DFT results

ordered Sc0.5Al0.5N (space group P4/mmm, #123), P = 4 GPa | r2SCAN | unit-cell parameter a 3.033 Å | lattice constant c 4.300 Å | mass density 4.197 g cm⁻³ | avg. NN distance rNN 2.144 Å | smallest first-neighbour distance of scandium 2.144 Å | distance from scandium to the furthest atom in its first coordination sphere 2.150 Å
Hg2B (space group P-3m1, #164) | HSE06 | ΔHf 0.42 eV per atom
H4PbNCl3 (space group R3, #146) | DD-RSH-CAM | theoretical VBM–CBM gap 4.52 eV
ordered Zn0.5Cd0.5S (space group P-4m2, #115) | HISS | theoretical VBM–CBM gap 3.03 eV
MgMoPt6 (space group P4/mmm, #123) | HSE12 | DOS within ~0.2 eV of EF 0.368 states/eV per atom
YNiSiN (space group P4/nmm) | PBEsol | ΔHf -1.25 eV per atom
CdScSe2 (space group R-3m, #166) | HSE06 | DOS within ~0.2 eV of EF 0.565 states/eV per atom | mean Fermi velocity ⟨vF⟩ 3.794 10⁵ m/s | arithmetic mean of the Voigt and Reuss shear moduli 23.11 GPa | Young's modulus (Voigt–Reuss–Hill average) 59.40 GPa | C11 90.10 GPa | C12 26.67 GPa
YPd2B2C (space group I4/mmm, #139) | PBEsol | ρ(300 K) 53.6 μΩ·cm
W2CSi (space group Imm2) | HSE06 | DOS within ~0.2 eV of EF 0.191 states/eV per atom | mean Fermi velocity ⟨vF⟩ 5.342 10⁵ m/s
Sc2O2Se (space group P-3m1, #164) | AM05 | mean atomic volume 14.1 Å^3/atom
HfZrS4 (space group C2/m), -3% uniaxial strain along [010] | rev-vdW-DF2 | mean atomic volume 22.5 Å^3/atom
InN (space group F-43m) | r2SCANh | mean atomic volume 15.5 Å^3/atom; vs lab value: InN (P63mc): volume = 15.39 Å³/atom (diffraction)
CrWSb4 (space group I422, #97) | MACE-MPA-0 (machine-learned potential) | mean atomic volume 21.1 Å^3/atom
ordered Hg0.25Zn0.75O (space group P-4m2, #115) | vdW-DF2 | K0 103 GPa
PtNi2Si (space group I4/mcm) | PBEsol | mean atomic volume 11.8 Å^3/atom
MnSn2 (space group P4/mmm, #123) | r2SCAN (remark: not the ground state) | total magnetic moment per atom 1.30 μ_B/atom